Simulation summary

Crystal  Symmetry  Case  Theory  Remark  Result  measured
Au₄Pd₄Ge (gold palladium germanide)  I4/mmm, no. 139  -  r2SCAN+SOC  -  density of states within about 0.2 eV of the Fermi energy 0.380 states/eV per atom  -
FeSn2  I4/mcm  +3% shear strain between [100] and [001]  WC  -  density of states within about 0.2 eV of the Fermi energy 0.557 states/eV per atom; spin polarisation near the Fermi level -22.70 %; maximum local spin moment 1.695 μ_B  unstrained FeSn2 (I4/mcm): ordered moment 1.7 μB (for Fe, at 5 K)
C₄H₁₀N₁₂O₈  C2/c, no. 15  at 6 GPa  GW (G₀W₀@r2SCAN)  -  calculated smallest direct gap 5.958 eV  -
ordered Cd₀.₂₅Hg₀.₇₅S₀.₅Te₀.₅  R3m, no. 160  -  MACE-MPA-0 (machine-learned potential)  -  formation energy from the elements -0.20 eV per atom  -
intermetallic YbNiIn₂  Cmcm, no. 63  -  PBEsol+SOC  4f levels left out  calculated band-gap energy 0.00 eV  -
MnS₆F₂  C2/m, no. 12  no spin  LDA  -  average volume per atom 15.6 Å³/atom  -
BeCdSiO₄  I4̄, no. 82  -  GW (G₀W₀@r2SCAN)  -  calculated smallest direct gap 6.084 eV  -
Mg5Sc3  I4/mmm  -  PBEsol  -  density of states within about 0.2 eV of the Fermi energy 0.917 states/eV per atom  -
Hf2NiSi2  C2/m  +1.2% biaxial strain in the (001) plane  HSE12s  -  calculated band-gap energy 0.00 eV  -
V3PtB4  Pmmm  +1.5% biaxial strain in the (001) plane  PBEsol  -  average volume per atom 9.5 Å³/atom  -
BiPSe₃  P2₁/m, no. 11  on the lattice of BiAsSe3  HSE06  -  calculated smallest direct gap 1.074 eV; mh* (harmonic average over directions) 0.404 mₑ  -
TiWNi₂Si₄ (titanium tungsten nickel silicide)  P2/m, no. 10  -  PBEsol  -  density of states within about 0.2 eV of the Fermi energy 0.452 states/eV per atom  -